Cs4B9Se9 (P-1): theory against experiment

Volume
- experiment: 26.52 Å³/atom (diffraction)
- calculated, r2SCAN+rVV10: 26.08 Å³/atom